Simulation summary

Calculations on calcium fluoride (CaF₂) (space group Fm-3m) ((001) plane strained biaxially by -0.5%) with GW (G₀W₀@PBE) yield a calculated electronic band gap of 10.62 eV. Measurements on unstrained CaF2 (fluorite, Fm-3m) find a band gap of 12.11 eV (298 K). With PET-MAD-S 1.6 (machine-learned potential), we obtain for In₃W (space group Fm-3m) (remark: doubtful: the cell and its end members may not have kept one structure) a mixing energy relative to W and In in the Im-3m structure of 848.5 meV per atom. Calculations on Bi₂LaSr₃ (space group Immm) with PBEsol yield a V/N of 36.7 Å³ per atom. Calculations on AlB2-type scandium diboride (under +3% shear between [11-20] and [0001]) with r2SCAN yield an electron-phonon coupling strength λ of 0.321 and an electron mean free path λ (300 K) of 13.30 nm. With PBEsol, we obtain for cubic double perovskite barium magnesium tungstate (at 10 GPa) a lowest ω_opt(Γ) (< 0 if imaginary) of 135.1 cm-1, a directionally averaged lattice thermal conductivity κ_L at room temperature of 9.293 W/(m·K) and a lattice thermal conductivity (κ_xx + κ_yy + κ_zz)/3 at room temperature with one isotope per element of 9.442 W/(m·K). Calculations on antifluorite potassium selenide (space group Fm-3m) with GW (G₀W₀@PBEsol) yield a calculated electronic band gap of 3.78 eV. With PET-OMAD-S (machine-learned potential), we obtain for AsGaInP (space group R3m) a Hill shear modulus of 32.88 GPa, an aggregate Young's modulus Y (VRH) of 84.00 GPa, an elastic stiffness c11 of 114.2 GPa, an elastic stiffness c12 of 41.25 GPa, an elastic stiffness c13 of 32.10 GPa and an elastic stiffness c33 of 126.5 GPa. Calculations on PbSe₃Ti (space group P4mm) with LDA yield an average DOS within approximately ±0.2 eV of the Fermi level of 0.137 states/eV per atom. Calculations on zinc-blende beryllium selenide ((001) plane strained biaxially by -0.75%) with PBEsol yield a hole eff. mass (directional harmonic avg.) of 0.351 m₀, a Hill shear modulus of 54.83 GPa, an aggregate Young's modulus Y (VRH) of 134.9 GPa, a strain energy per atom of 1.157 meV per atom and a mean biaxial stress (tension positive) of -1.093 GPa. With PBEsol+SOC, we obtain for alpha-lithium oxide a hole eff. mass (directional harmonic avg.) of 1.261 m₀. Calculations on D022 titanium trialuminide with PBE yield an average DOS within approximately ±0.2 eV of the Fermi level of 0.436 states/eV per atom and an average v_F of 4.611 10⁵ m/s. Calculations on aluminum nitride (AlN) (space group F-43m) with LDA yield a V/N of 10.3 Å³ per atom. When AlN (P63mc) is measured, the volume is 10.43 Å³/atom (diffraction). With HSE06@PBE, we obtain for aluminum phosphide (AlP) (space group F-43m) (fixed AlAs cell) a calculated electronic band gap of 2.48 eV. When unstrained AlP (F-43m) is measured, the band gap is 2.42 eV (298 K). Calculations on otavite (cadmium carbonate) with SevenNet-0+D3(BJ) (machine-learned potential) yield a heat of formation of -1.43 eV atom⁻¹. When CdCO3 (R-3c) is measured, the formation enthalpy is -750.6 kJ/mol, or -1.556 eV/atom (otavite, 298 K). Calculations on wurtzite CdS (space group P63mc) with Stillinger-Weber (force field) (remark: without LO-TO splitting) yield a highest Γ-point phonon frequency of 383 cm-1. Experiment gives CdS (F-43m) a highest zone-centre phonon of 246 cm⁻¹ (film, 4.1 nm, 100 K, in situ resonant Raman). Calculations on STeZn₂ (space group R3m) (-0.5% [0001] uniaxial strain) with PBEsol yield a unit-cell edge length a of 4.049 Å, a lattice parameter c of 19.75 Å, a mass density of 5.159 g/cc, an average nearest-neighbor distance of 2.395 Å, a shortest Zn–neighbor distance in the first coordination shell of 2.301 Å and a longest Zn–neighbour distance in the first coordination sphere of 2.619 Å. With PBEsol, we obtain for nickeline (nickel arsenide) ((11-20) plane strained biaxially by +2%) a V/N of 14.1 Å³ per atom. As measured, unstrained NiAs (P63/mmc) has a volume of 14.07 Å³/atom (diffraction). With LDA, we obtain for YAg2In (space group Fm-3m) a lowest ω_opt(Γ) (< 0 if imaginary) of 94.79 cm-1. With MACE-MPA-0 (machine-learned potential), we obtain for CuRuTi₂ (space group P4/mmm) a bulk elastic modulus of 144 GPa. With HSE06@PBE, we obtain for zinc-blende ZnSe (space group F-43m) (-1% uniaxial strain along [001]) a calculated direct gap E_g,dir of 2.348 eV. In the lab, unstrained ZnSe (zincblende, F-43m) shows a band gap of 2.7 eV (298 K). Calculations on MgO (space group Fm-3m) (at 4.5 GPa) with GW (G₀W₀@PBEsol) yield a calculated direct gap E_g,dir of 7.514 eV. Experiment gives MgO (Fm-3m) at ambient pressure a band gap of 7.8 eV. Calculations on Ta3Al5 (space group P4/mmm) with r2SCAN yield an average DOS within approximately ±0.2 eV of the Fermi level of 0.370 states/eV per atom, a Hill shear modulus of 78.98 GPa, an aggregate Young's modulus Y (VRH) of 202.0 GPa, an elastic stiffness c11 of 213.6 GPa, an elastic stiffness c12 of 162.5 GPa and an elastic stiffness c13 of 96.01 GPa. Calculations on AuCuGe₂ (space group P-3m1) (fixed AuCuSn₂ cell) with PBE yield an average DOS within approximately ±0.2 eV of the Fermi level of 0.419 states/eV per atom and an average v_F of 9.257 10⁵ m/s. With HSE06@PBE, we obtain for AsB₂Sb (space group R3m) (at 4 GPa) a calculated direct gap E_g,dir of 2.330 eV. Calculations on Br₂CsK (space group P4/mmm) with PBE yield a V/N of 44.9 Å³ per atom. With PBEsol, we obtain for AlMoN₂ (space group P3m1) a bulk elastic modulus of 226 GPa. With PBEsol, we obtain for HT-lithium cobalt oxide (at 15 GPa) a unit-cell edge length a of 2.761 Å, a lattice parameter c of 13.23 Å, a mass density of 5.582 g/cc, an average nearest-neighbor distance of 1.911 Å, a shortest Co–neighbor distance in the first coordination shell of 1.881 Å and a longest Co–neighbour distance in the first coordination sphere of 1.881 Å. In experiments on LiCoO2 (R-3m) at ambient pressure, a = 2.816, c = 14.016 Å (powder, cathode from discharged cell, before storage, X-ray diffraction). In experiments on LiCoO2 (layered rhombohedral, R-3m) at ambient pressure, the density is 5.05 g/cm³. Calculations on AgPdSn₂ (space group P-3m1) with MACE-MPA-0 (machine-learned potential) yield a V/N of 22.5 Å³ per atom. Calculations on In3N2P (space group P3m1) with PET-OMAD-S (machine-learned potential) yield a V/N of 18.4 Å³ per atom. With PBEsol, we obtain for calcite-type scandium borate (space group R-3c) (fixed InBO₃ cell) (remark: doubtful) a hole eff. mass (directional harmonic avg.) of 1.715 m₀. With PBEsol+D3(BJ), we obtain for InAl2PAs2 (space group P3m1) a hole eff. mass (directional harmonic avg.) of 0.193 m₀. Calculations on GeMg₄Sn (space group P4/mmm) with PBEsol yield a Hill shear modulus of 33.30 GPa, an aggregate Young's modulus Y (VRH) of 81.09 GPa, an ω_max(Γ) of the simulation cell of 310.2 cm-1, an energy relative to the composition-weighted average of Mg₂Ge and Mg₂Sn in their Fm-3m forms of 14.90 meV per atom, a ν_H of 0.217 and an isotropic aggregate V_P of 5.202 km/s.